Computed values

compound & space group & theory & result & measured \\
\hline
Bi4O4TeCl2 & I4/mmm & r2SCAN & bulk modulus 59 GPa & - \\
Ni2Ir2Pt & I4/mmm & PBEsol & net moment 0.00 μB per atom & - \\
fcc Ir & Fm-3m & r2SCAN & volume 14.2 Å³ per atom & volume = 14.15 Å³/atom (diffraction) \\
PbSiAsO$_6$ & P312 & r2SCAN+rVV10 & shear modulus 84 GPa; Young's modulus 216 GPa & - \\